According to r2SCAN, rhombohedral Sc2Pd4InSn (R-3m) has a states at the Fermi level of 0.47 per eV per atom.
According to HSE06, SnSeS (Pmn21) has a theoretical least direct gap of 1.44 eV, a theoretical band gap with spin-orbit coupling of 1.30 eV and a theoretical least direct gap with spin-orbit coupling of 1.42 eV. Experiment gives SnSeS (alloy, P-3m1) a band gap of 1.59 eV (nanostructure, diffuse reflectance).